DFT results

TaNbP2 in P3m1 by PET-OMat-S (machine-learned potential) → E_f -0.10 eV/atom
MnFeSn4 in I422 by DFT-PBE → cell volume per atom 19.6 Å³ per atom
hexagonal Li2Pt in P6/mmm by DFT-PBEsol → lattice constant c 2.647 angstrom, crystal density 8.819 g/cm^3, ⟨dNN⟩ 2.477 angstrom [experiment: a = 4.186, c = 2.661 Å (diffraction)]
orthorhombic NbWMo2 in Cmm2, +3% [100] uniaxial strain by DFT-PBE → cell volume per atom 16.6 Å³ per atom